DFT results

formula & space group & system & theory & remark & volume per atom [Å3/atom] & lab value \\
\hline
AuIn$_{5}$ & P4/mmm, no. 123 & - & MS-B86bl & - & 24.1 & - \\
PdAu$_{2}$In$_{4}$ & R$\bar{3}$m, no. 166 & - & TM & - & 21.8 & - \\
HfTi2S4Se2 & P-3m1 & - & LDA & - & 19.4 & - \\
MgGe$_{2}$O$_{5}$ & Cmcm, no. 63 & - & r2SCAN & - & 10.6 & - \\
Ta$_{4}$Nb$_{5}$ & P$\bar{3}$m1, no. 164 & - & r2SCAN & - & 18.0 & - \\
Hf2Co & P-3m1 & - & r2SCAN & doubtful & 17.8 & - \\
YbOCl & R$\bar{3}$m, no. 166 & - & HSE06+D3(BJ) & - & 17.9 & - \\
TiSi3C4 & P-4m2 & - & GFN1-xTB (tight binding) & - & 11.3 & - \\
MgZrZn & P4/nmm, no. 129 & - & r²SCAN+SOC & - & 19.5 & - \\
CuAlGe$_{2}$O$_{6}$ & R3, no. 146 & at 8 GPa & PET-OMat-S (machine-learned potential) & - & 9.4 & - \\
InAl$_{3}$As$_{2}$Sb$_{2}$ & R3m, no. 160 & - & PBEsol & - & 27.2 & - \\
GaTe & R-3m & - & rev-vdW-DF2 & - & 30.7 & GaTe (C2/m): volume 29.94 Å³/atom (diffraction) \\
La$_{2}$C$_{2}$N$_{4}$ClF & Pm, no. 6 & - & HISS+SOC & - & 15.2 & - \\
SrAgGa$_{2}$Sn & Imm2, no. 44 & - & r2SCAN & - & 23.3 & - \\
VAs & I41md & - & r2SCAN & - & 14.9 & - \\
Mn$_{8}$C$_{3}$N & C2/m, no. 12 & - & PET-OMat-S (machine-learned potential) & - & 9.7 & - \\